At the GGA-PBEsol level, CaEuFe4Si4 [Cmmm] (-3% isotropic strain within the (010) plane) shows a spin polarization near EF of -1.51 %, a max. atomic spin moment ms of 6.547 μB and an average in-plane stress (tensile positive) of -4.832 GPa.
Experimentally, ZnS (β, F-43m) has a band gap of 3.6 eV (0 K). According to mBJ, zinc monosulfide (ZnS) [P3m1] has a calculated band gap of 3.67 eV.
Experimentally, InGaS3 (P61) has a band gap of 2.73 eV (imaging spectroscopic ellipsometry). According to HSE06+D3(BJ), InGaS3 [Cmc2_1] has a calculated band gap of 2.82 eV.
According to HSE, PtNi7 [P-6m2] ([11-20] axis strained by +1.5%, remaining dimensions unchanged) (remark: doubtful: the cell isn't fully relaxed) has a calculated band gap of 0.00 eV.